Calculated properties

[PBE] NiCoNbSi₂ (1 0 0) (I4̄m2), d_slab = 3.6 Å: calculated electronic band gap = 0.00 eV
[HSE06@PBE] tetragonal SrC2 (I4/mmm), (110) surface, 5.8 Å film: calculated electronic band gap = 3.26 eV
[LDA] indium mononitride (1 1 0) (F4̄3m), d_slab = 5.4 Å: calculated electronic band gap = 0.54 eV; vs measured: bulk InN (zincblende, F-43m): band gap 0.61 eV (direct)
[HSE06] SnSb₂Se₂Te₂ (R3m), two-dimensional crystal, 1-layer slab: calculated electronic band gap = 0.62 eV
[PBEsol] PbF2, (001) film, about 8 Å thick: calculated electronic band gap = 4.39 eV
[LDA] ordered W₀.₅Mo₀.₅O₃ (Pm), two-dimensional crystal, 2-layer slab: calculated electronic band gap = 0.74 eV
[r2SCAN] NiAs-type vanadium monophosphide (101̄0), d_slab = 8.0 Å: calculated electronic band gap = 0.00 eV
[LDA] GeSiO4 (Cmmm), (010) surface, 15.3 Å film: calculated electronic band gap = 2.25 eV
[PBE0@PBE] Al₂YInN₄ (112̄0) (P3m1), d_slab = 5.1 Å: calculated electronic band gap = 2.50 eV
[PBEsol] ordered Mg₀.₅Zn₀.₅O (P4/mmm): calculated electronic band gap = 1.40 eV; vs measured: Mg0.5Zn0.5O (alloy): band gap 4.5 eV (film, metastable solid solution)
[r2SCAN] FeSi-type SnRh (0 0 1), d_slab = 7.6 Å: calculated electronic band gap = 0.00 eV
[HSEsol] thorium digermanide, (001)-oriented film, approximately 10 Å thick, with Sc on the outermost Th sites: calculated electronic band gap = 0.00 eV
[HSEsol] ordered Hf₀.₅Ti₀.₅O₂ (P4̄2₁m): calculated electronic band gap = 3.78 eV; vs measured: Hf0.5Ti0.5O2 (orthorhombic, Pbcn): optical gap 3.42 eV (film, annealed, indirect allowed transition, XPS Hf:Ti 0.38:0.62, optical absorption)
[PBEsol] ordered Cs₀.₅Rb₀.₅Cl (101̄0) (P3̄m1), d_slab = 4.0 Å: calculated electronic band gap = 4.56 eV
[GLLB-SC] stannic sulfide (0 0 1) (Fd3̄m), d_slab = 5.2 Å: calculated electronic band gap = 2.69 eV; vs measured: SnS2 (P-3m1): band gap 2.28 eV (single crystal, p-type, halogen-free vapor transport, 5% excess sulfur)
[PBEsol] 4H-carborundum (101̄0), d_slab = 10.7 Å, hydrogen termination: calculated electronic band gap = 2.45 eV; vs measured: bulk SiC (4H, P63mc): band gap 3.23 eV (300 K)
[LAK] diniobium pentoxide (Pmmn): calculated electronic band gap = 2.74 eV; vs measured: Nb2O5 (phase not stated): band gap 3.4 eV (approximate)
[HSE06@PBE] β-trisilicon tetranitride (0001), d_slab = 7.3 Å: calculated electronic band gap = 3.27 eV; vs measured: bulk Si3N4 (amorphous): band gap 5.0 eV (298 K)
[LDA] cubic GeTe (Fm-3m): calculated electronic band gap = 0.24 eV; vs measured: GeTe (distorted rock salt, R3m): band gap 0.6 eV
[HSE06@PBE] monoclinic ZrO2 (P21/c), (010) surface, 5.2 Å film: calculated electronic band gap = 3.69 eV; vs measured: bulk ZrO2 (P21/c): band gap 5.5 eV
[PBE0@PBE] In2GaP2As (Imm2), (100) surface, 8.2 Å film: calculated electronic band gap = 2.51 eV
[AM05] thallium(I) metavanadate (Pbcm): calculated electronic band gap = 2.79 eV
[revPBE] Au₃InO₂ (Pmma): calculated electronic band gap = 0.00 eV
[WC] PdSeS (1 0 0) (Pca2₁), d_slab = 8.8 Å: calculated electronic band gap = 0.63 eV; vs measured: bulk PdSeS (alloy, Pbca): band gap 0.65 eV
[PBE] ordered PtSe₁.₅Te₀.₅ (P3m1), two-dimensional crystal, 3-layer slab: calculated electronic band gap = 0.00 eV
[PBEsol] GeHf₂N₄ (P2₁/m): calculated electronic band gap = 1.53 eV
[optB88-vdW] cadmoselite (cadmium(II) selenide), (101̄0) face, d_slab = 7.5 Å: calculated electronic band gap = 1.27 eV; vs measured: bulk CdSe (hexagonal, P63mc): band gap 1.8 eV
[PBE0] tetragonal barium metatitanate (P4mm): calculated electronic band gap = 3.94 eV; vs measured: band gap 3.3 eV (perovskite, approximate)
[HSE06] Os₂P₂NCl (0 1 0) (Pc), d_slab = 5.6 Å: calculated electronic band gap = 0.76 eV
[PBE+D3(BJ)] Sb₂STe₂ (C2/m), two-dimensional crystal, 2-layer slab: calculated electronic band gap = 0.36 eV
[HSEsol] rock-salt zinc monoxide (Fm3̄m): calculated electronic band gap = 2.58 eV; vs measured: ZnO (wurtzite, P63mc): band gap 3.2 eV
[PBE0@PBE] BNbO₄ (1 1 0) (I4₁/amd), d_slab = 4.4 Å: calculated electronic band gap = 5.17 eV